formula, symmetry, system, functional, remark, result, experiment
ordered Cd0.4Zn0.6S0.4Se0.6, #44, (001) in-plane biaxial strain of +0.5%, r²SCAN, -, softest optical mode frequency at q = 0 (negative if unstable) 35.18 1/cm; average high-frequency dielectric constant 6.128; direction-averaged n(0) 2.476, -
Ni3Zr, #69, -, PET-OMat-S (machine-learned potential), -, atomic volume 13.1 Å³/atom, Ni3Zr (P63/mmc): volume = 13.27 Å³/atom (diffraction)
titania, #33, -, r²SCAN, -, softest optical mode frequency at q = 0 (negative if unstable) 15.27 1/cm; average high-frequency dielectric constant 2.985; direction-averaged n(0) 1.728, "TiO2 (phase not stated): refractive index = 2.7 (at 632 nm, 298 K); TiO2 (rutile, P42/mnm): electronic permittivity = 7.37 (weighted mean over directions)"
tetraarsenic triselenide, #166, uniaxially strained by -0.75% along [1-100], r2SCAN+D3(BJ), -, average transverse strain 0.379 %, -
ZrAl, Pnma, -, HSE, -, calculated E_gap 0.00 eV, "ZrAl (Cmcm): band gap = 0 eV (metallic, no gap)"
ordered In0.5Ga0.5Al2PBi2, #8, -, r²SCAN, -, formation enthalpy -0.16 eV per atom, -
Li2CuBi, F-43m, -, GGA-PBEsol, -, bulk modulus B 50 GPa, -
AlKPH, #186, -, optPBE-vdW, -, atomic volume 20.6 Å³/atom, -
PbBaBO3Br, #143, (0001) in-plane biaxial strain of +2.4%, r²SCAN, -, out-of-plane strain normal to (0001) -2.289 %, -
Ti3ReNi2, P4/mmm, -1.5% uniaxial strain along [100], r²SCAN, -, density of states within about 0.2 eV of the Fermi energy 0.998 states/eV per atom; energy difference ΔE with respect to the unstrained lattice 1.742 meV atom⁻¹; stress along the uniaxial loading direction (positive for tension) -2.992 GPa, -
MoNbSi, #69, -, GGA-PBEsol, without LO-TO splitting, highest-frequency Γ mode without LO–TO splitting 459 1/cm, -
TiSiC2, P-4m2, -2% uniaxial strain along [001], MACE-MPA-0 (machine-learned potential), -, energy difference ΔE with respect to the unstrained lattice 2.204 meV atom⁻¹; stress along the uniaxial loading direction (positive for tension) -3.045 GPa, -
GaSc3O, #194, -, r2SCAN+D3(BJ), -, formation enthalpy -1.65 eV per atom, -
InAgSc2, #225, -, HSE, -, density of states within about 0.2 eV of the Fermi energy 0.504 states/eV per atom; average band velocity magnitude at EF 4.024 10⁵ m/s, -
In5RhSc, #123, -, r2SCAN+D3(BJ)-ATM, -, density of states within about 0.2 eV of the Fermi energy 0.291 states/eV per atom, -
VMg2I6, #162, -, rVV10, -, formation enthalpy -1.20 eV per atom, -
Ag, Fm-3m, "+1.5% biaxial strain in the (110) plane, other dimensions held", GGA-PBEsol, -, resistivity ρ at 300 K 1.8 uOhm cm, unstrained Ag (Fm-3m): resistivity = 1.59 μΩ cm (DC)
ZnSb2Te, #160, -, PBEsol+D3, -, bulk modulus B 49 GPa, -
PtRuZrSc, #216, (001) in-plane biaxial strain of -1%, r²SCAN, without LO-TO splitting, highest-frequency Γ mode without LO–TO splitting 250 1/cm, -
Ru2HfB2, #139, under 12 GPa, optB88-vdW, -, atomic volume 11.6 Å³/atom, -
double perovskite strontium aluminum niobate, -, -, GGA-PBEsol, -, atomic volume 11.7 Å³/atom, -
SnInCu10, #12, "-2.4% biaxial strain in (010), no Poisson relaxation", HSE, -, energy difference ΔE with respect to the unstrained lattice 13.09 meV atom⁻¹; ⟨σ∥⟩ (tension positive) -6.829 GPa, -
NbOBr2I, #12, -, r2SCAN+D3(BJ), -, atomic volume 28.0 Å³/atom, -
Ca2Ru4Ge2AsP, Amm2, -, GGA-PBEsol, -, density of states within about 0.4 eV of the Fermi energy 0.469 states/eV per atom; VRH shear modulus G 67.17 GPa; aggregate Young's modulus Y (VRH) 170.4 GPa; maximum zone-centre vibrational frequency of the computational cell 385.0 1/cm; mixing energy relative to CaRu2GeAs and CaRu2GeP in the I4mm structure 0.573 meV atom⁻¹; polycrystalline Poisson's ratio ν (Hill average) 0.269, -